Computed values

- NbSi4W in Amm2: PET-OMat-S (machine-learned potential) bulk modulus K 172 GPa
- Al2BaTe4 in I422: PET-OMat-S (machine-learned potential) bulk modulus K 21 GPa
- zincblende zinc oxide: PBE bulk modulus K 127 GPa [expt.: ZnO (P63mc): bulk modulus = 143 GPa]
- β-brass (CuZn) in Pm-3m: LDA bulk modulus K 154 GPa [expt.: bulk modulus = 116.1 GPa (298 K, adiabatic, from single-crystal elastic constants, ultrasonic)]
- wurtzite lithium chloride: PBEsol+U bulk modulus K 26 GPa [expt.: LiCl (Fm-3m): bulk modulus = 35.4 GPa (4.2 K)]
- Al2Ni7Si2 in P-6m2: PET-OMat-S (machine-learned potential) bulk modulus K 171 GPa
- γ-Si3N4 in Fd-3m: PET-OMAD-S (machine-learned potential) bulk modulus K 312 GPa [expt.: bulk modulus = 300 GPa (cubic spinel, isentropic, Birch-Murnaghan fit to shock data, zero-pressure density assumed, shock Hugoniot measurement)]
- CdSSe3Zn3 in R3m: Stillinger-Weber (force field) bulk modulus K 74 GPa
- AsIn3O6 in R3: SevenNet-0 (machine-learned potential) bulk modulus K 98 GPa
- HfNW in P31m: SevenNet-0 (machine-learned potential) bulk modulus K 260 GPa
- CaNiO2 in R-3m: rigid-ion Morse (force field) (remark: doubtful: it relaxed to a cell whose proportions differ from the given one's by over 8%) bulk modulus K 145 GPa
- Al4Te2SeS in Pm: MACE-MPA-0 (machine-learned potential) bulk modulus K 31 GPa
- Al2Ga3P2Sb3 in Imm2: PET-MAD-S 1.6 (machine-learned potential) bulk modulus K 59 GPa
- CrHfTa2W2 in C2/m: PET-OMat-S (machine-learned potential) bulk modulus K 204 GPa
- Cd5MgSe3Te3 in P3m1: PBEsol bulk modulus K 44 GPa
- AlAs5Ga2In2 in R3m: PET-OMat-S (machine-learned potential) bulk modulus K 55 GPa